| crystal | space group | case | method | remark | result | measured |
|---|---|---|---|---|---|---|
| MnP-type WP | Pnma | +1% biaxial strain in the (010) plane | r2SCAN meta-GGA | - | V/N 14.7 Å³/atom | unstrained WP (Pnma): volume 14.39 Å³/atom (diffraction) |
| 2H-VSe<sub>2</sub> | - | - | r2SCAN+rVV10 | without LO-TO splitting | highest phonon wavenumber at q = 0 (without LO–TO splitting) 357 cm^-1 | - |
| CeRuAsO | P4/nmm | - | r2SCAN meta-GGA | - | net spin moment 0.20 μB per atom | - |
| P2S3 | Pnma | - | PBEsol+D3(BJ) | - | harmonic average of the effective mass of holes over crystal directions 0.676 mₑ | - |
| CsMg<sub>4</sub>PAs<sub>2</sub> | P4/mmm | pressurized to 4.5 GPa | HISS | - | V/N 23.3 Å³/atom | - |
| TiS<sub>2</sub> | P4<sub>2</sub>/mnm | - | DFT-LDA | - | frequency of the lowest Γ-point optical mode (negative values denote imaginary frequencies) 51.65 cm^-1 | - |
| Al3GaGeO8 | Cm | - | HSE06 hybrid DFT | doubtful: it includes the strain energy of another functional's geometry | enthalpy of mixing ΔH<sub>mix</sub> from the C2/m end members Ga<sub>4</sub>GeO<sub>8</sub> and Al<sub>4</sub>GeO<sub>8</sub> 9.374 meV per atom | - |
| Zr<sub>2</sub>LiAu | P4/mmm | using the Zr<sub>2</sub>PdAu cell parameters | PBEsol+SOC | - | calculated band gap 0.00 eV | - |
| Ni2In-type Mg<sub>2</sub>Sn | - | - | DFT-LDA | - | E<sub>f</sub> -0.01 eV atom⁻¹ | Mg2Sn (Fm-3m): formation enthalpy -76.57 kJ/mol, or -0.2645 eV/atom |
| GaSb<sub>2</sub>O<sub>4</sub>Br | P4/mmm | - | r2SCAN meta-GGA | - | electron band mass 0.26 mₑ | - |
| sphalerite ZnSe | - | [110], [001] shear strain component = +3.6% | Stillinger-Weber (force field) | - | elastic strain energy 2.814 meV per atom; shear stress 1.111 GPa | - |
| CsAg2Br3 | Immm | on the lattice of CsAg2Cl3 | MS1 | - | calculated band gap 1.81 eV | - |
| CsAlSi | P6<sub>3</sub>/mmc | - | r2SCAN meta-GGA | doubtful: the gap is so narrow that the bands may be inverted | harmonic average of the effective mass of holes over crystal directions 0.247 mₑ | - |
| Sn3Ge5 | Cm | +1% biaxial strain in the (001) plane | MACE-MPA-0 (machine-learned potential) | - | V/N 27.9 Å³/atom | - |
| ordered AlAs<sub>0.4</sub>P<sub>0.6</sub> | R3m | +1.5% (0001) biaxial strain | DD-r2SCANH | - | calculated band gap 2.35 eV | - |
| Sc<sub>2</sub>InGaS<sub>6</sub> | Pm | - | HSE06+D3 | - | V/N 24.0 Å³/atom | - |
| rock-salt TiN | - | +1% (111) biaxial strain | r2SCAN meta-GGA | - | V/N 9.6 Å³/atom | unstrained TiN (Fm-3m): volume 9.51 Å³/atom (diffraction) |
| TiWRu<sub>6</sub> | P4/mmm | - | PET-OMAD-S (machine-learned potential) | - | VRH shear modulus G 124.8 GPa; Hill-averaged Young's modulus 325.8 GPa; elastic constant C<sub>11</sub> 397.4 GPa; elastic constant C<sub>12</sub> 222.9 GPa; elastic constant C<sub>13</sub> 222.0 GPa; elastic constant C<sub>33</sub> 381.3 GPa | - |
| MgTl<sub>2</sub>Cl<sub>4</sub> | C2/m | - | DFT (PBEsol) | - | V/N 25.9 Å³/atom | - |
| Zr<sub>3</sub>V<sub>3</sub>SiAs<sub>2</sub> | P-62m | - | PBEsol+SOC | - | net spin moment 0.37 μB per atom | - |
| InGa<sub>5</sub>As<sub>3</sub>Sb<sub>3</sub> | P3m1 | - | PET-MAD-S 1.6 (machine-learned potential) | - | E<sub>f</sub> -0.30 eV atom⁻¹ | - |
| Be<sub>2</sub>Mg<sub>2</sub>Se<sub>3</sub>S | Cm | - | PET-MAD-S 1.6+D3(BJ) (machine-learned potential) | - | bulk modulus 65 GPa | - |
| Tl2Ga2Se3Te | R3m | - | r2SCAN+D3(BJ) | - | lattice parameter a 4.019 Å; unit-cell edge length c 49.86 Å; volumetric mass density 6.520 g/cc; average nearest-neighbor distance 2.604 Å | - |
| NbTeS | P2/m | - | DFT-LDA | - | DOS near E<sub>F</sub> (about ±0.4 eV) 0.555 states/eV per atom | - |